AlInHg<sub>2</sub>I<sub>4</sub> [P1], +2.25% (001) biaxial strain, out-of-plane dimension fixed by optB88-vdW => calculated energy gap 1.8 eV
AlGa<sub>2</sub>InP<sub>4</sub> [I-4] by HSE06 hybrid DFT => calculated energy gap 2.4 eV
AcNaSeTe [R3m] by HSE03 => calculated energy gap 2.5 eV
ZnGeS3 [#148] by evGW0@r2SCAN => calculated energy gap 2.3 eV
CdLiRbO<sub>2</sub> [P3m1] by HSE06 hybrid DFT => calculated energy gap 2.5 eV
Mg4ZnS2SeTe2 [Cm] by PBEsol+D3(BJ) => calculated energy gap 1.7 eV
Al<sub>6</sub>P<sub>2</sub>As<sub>3</sub>Sb [P3m1] by HSE06 hybrid DFT => calculated energy gap 1.1 eV
Sc<sub>2</sub>MnS<sub>2</sub>Se<sub>2</sub> [P1] by GW (G0W0 from HSE06) => calculated energy gap 3.6 eV
ZnHg<sub>3</sub>Te<sub>4</sub> [I-42m] by HSE06 hybrid DFT => calculated energy gap 0.4 eV
ZnAu<sub>2</sub>Hf [Fm-3m] by DFT-LDA => calculated energy gap 0.0 eV
chalcopyrite ZnSiN<sub>2</sub> by HSE06 hybrid DFT => calculated energy gap 4.6 eV
CsCl-type AgSc by r2SCAN meta-GGA => calculated energy gap 0.0 eV
LaZnHfAs3 [P21/m] by r2SCAN meta-GGA => calculated energy gap 0.0 eV
WNb<sub>2</sub>B<sub>6</sub> [R-3m] by SCAN+rVV10 => calculated energy gap 0.0 eV
Y<sub>4</sub>AsN<sub>3</sub> [Pm-3m] by HSE12 => calculated energy gap 0.5 eV
zinc-blende GaSb, +2.4% (111) biaxial strain, out-of-plane dimension fixed by DFT (PBEsol) => calculated energy gap 0.0 eV; vs experimental value: unstrained GaSb (cubic, F-43m): band gap 0.7 eV (300 K)
Ga<sub>4</sub>PNSb<sub>2</sub> [Amm2] by HSE06 hybrid DFT => calculated energy gap 0.0 eV
NbW<sub>2</sub>Sb [P4<sub>2</sub>/mmc] by HSE06 hybrid DFT => calculated energy gap 0.0 eV
α-MoTe<sub>2</sub>, +2% (0001) biaxial strain, out-of-plane dimension fixed by rev-vdW-DF2 => calculated energy gap 0.7 eV; vs experimental value: unstrained MoTe2 (2H, P63/mmc): band gap 0.88 eV (300 K, infrared measurement at ambient conditions)
BaSrAl4O8 [P-31m] by RS-DDH => calculated energy gap 7.7 eV
NiV<sub>5</sub> [P2/m], +0.5% (001) biaxial strain by HSE06 hybrid DFT => calculated energy gap 0.0 eV
Al<sub>5</sub>GaP<sub>6</sub> [P-4m2], under 4 GPa by r2SCAN meta-GGA => calculated energy gap 1.8 eV
Ca<sub>3</sub>SiO [Imma], -1% (001) biaxial strain by HSE06 hybrid DFT => calculated energy gap 0.5 eV; vs experimental value: unstrained Ca3SiO (Imma): band gap 0.87 eV (powder, diffuse reflectance)
YIn2Al [P4/mmm] by HSE06 hybrid DFT => calculated energy gap 0.0 eV